First-principles data

- CBrN (No. 59), at 1.5 gigapascals: rVV10 mean electron effective mass 0.66 m_e
- Zr3PtS6Se2 (No. 156), biaxial ε_∥ = -1.5%, (0001) plane: rev-vdW-DF2 (remark: doubtful: the gap is so narrow that the bands may be inverted) mean electron effective mass 0.48 m_e
- HgB2C8N8 (No. 164), at 1 gigapascals: rev-vdW-DF2 mean electron effective mass 1.29 m_e
- KBaP (F-43m), -1.2% biaxial strain in the (110) plane: rSCAN mean electron effective mass 0.27 m_e
- Li2CdSiS2Se2 (No. 5): mTASK mean electron effective mass 0.30 m_e
- ruthenium tetraphosphide (RuP4) (No. 20), at the lattice parameters of FeP4: r²SCAN mean electron effective mass 0.33 m_e
- ScSeF (No. 59): rev-vdW-DF2 mean electron effective mass 3.47 m_e
- NiZrO3 (No. 148): PBEsol mean electron effective mass 2.01 m_e
- Ge2H12B2N2 (No. 14), at 1 gigapascals: rVV10 mean electron effective mass 0.63 m_e
- TlYbS2 (P63/mmc): SCAN+rVV10 mean electron effective mass 0.38 m_e
- KYIn2Cl6 (No. 146): LDA mean electron effective mass 0.91 m_e
- 4H-zinc sulphide, strained +1.8% in shear between [0001] and [1-100]: r²SCAN mean electron effective mass 0.20 m_e; vs lab value: unstrained ZnS (F-43m): electron mass = 0.2 m_e (infrared cyclotron resonance in pulsed fields)